At the r2SCAN+rVV10 level, LuBi2O4Br [P4/mmm, #123] shows a theoretical E_g of 1.8 eV.

According to hybrid DFT (HSE06), Ag2SeO3 [P31m, #157] has a theoretical E_g of 2.7 eV. Experiment gives Ag2SeO3 (P21/c) a band gap of 3.72 eV (powder, diffuse reflectance).

According to r2SCAN+rVV10, MgPH [C2, #5] has a theoretical E_g of 2.4 eV.

According to hybrid DFT (HSE06), NaZnNb3O9 [P3c1, #158] has a theoretical E_g of 4.4 eV.

At the r2SCAN+rVV10 level, HfP2S7 [C2] shows a theoretical E_g of 1.9 eV.

At the hybrid DFT (HSE06) level, CuAlSn2P4 [I-4, #82] shows a theoretical E_g of 1.5 eV.

At the r2SCAN+rVV10 level, Pr2Pt8B [Amm2, #38] (remark: 4f levels left out) shows a theoretical E_g of 0.0 eV.

According to DFT (r2SCAN), LiZr3P4 [Pm-3m, #221] has a theoretical E_g of 0.0 eV.

According to hybrid DFT (HSE06), TlNbWO6 [Ima2, #46] has a theoretical E_g of 4.3 eV.

According to DD-r2SCANH, NaMgCl3 [R3c, #161] has a theoretical E_g of 8.6 eV.

At the r2SCAN+rVV10 level, NbOI2 [C2] shows a theoretical E_g of 1.1 eV. When NbOI2 (C2) is measured, the optical gap is 1.74 eV (nanostructure, 100 nm, optical absorption).

At the hybrid DFT (HSE06) level, Na4CuAgAs2 [Pmma, #51] shows a theoretical E_g of 1.1 eV.

At the r2SCAN+rVV10 level, nordenskiöldine (CaSn(BO3)2) shows a theoretical E_g of 4.8 eV.

At the DD-RSH-CAM with spin-orbit coupling level, Ba3Ag2Te4 [Cm, #8] shows a theoretical E_g of 1.7 eV.

According to evGW0, tetragonal scheelite BiVO4 [I41/a] has a theoretical E_g of 3.8 eV.

According to HSE06+D3, Ga2SbSeBr [Cmc21, #36] has a theoretical E_g of 1.2 eV.